Simulation summary

Formula, Symmetry, System, Method, Remark, Result, experiment
IrCo2Al, P4/mmm, -, SevenNet-0 (machine-learned potential), doubtful: it relaxed to a cell whose proportions differ from the given one's by over 8%, elastic constant C44 111.4 GPa; Poisson's ratio (Hill average) 0.367; longitudinal speed of sound in a polycrystal 5.447 km/s; transverse speed of sound in a polycrystal 2.495 km/s; elastic Debye temperature 362.8 K, -
Ca3SeSi, No. 156, -, DFT (r2SCAN), -, formation energy -1.0 eV per atom, -
cubic CaHfO3, -, -, DFT (r2SCAN), -, mean electron effective mass 0.51 electron masses, -
InPS4, I-4, +1.5% biaxial strain in the (100) plane, MACE-MPA-0 (machine-learned potential), -, volume 26 Å³ per atom, unstrained InPS4 (I-4): volume = 23.87 Å³/atom (diffraction)
BaO4S, No. 63, -, DFT (PBEsol), -, volume 17 Å³ per atom, "BaO4S (Pnma): volume = 14.44 Å³/atom (293 K, diffraction)"
GeO6Si2, No. 5, -, rigid-ion Morse (force field), -, volume 14 Å³ per atom, -
N3Sc2Y, No. 164, "ε_[0001] = -1%, uniaxial", DFT (PBE), -, volume 13 Å³ per atom, -
cubic PbZrO3, Pm-3m, at 4 GPa, HSE06@PBE, -, calculated smallest direct gap 3.495 eV, -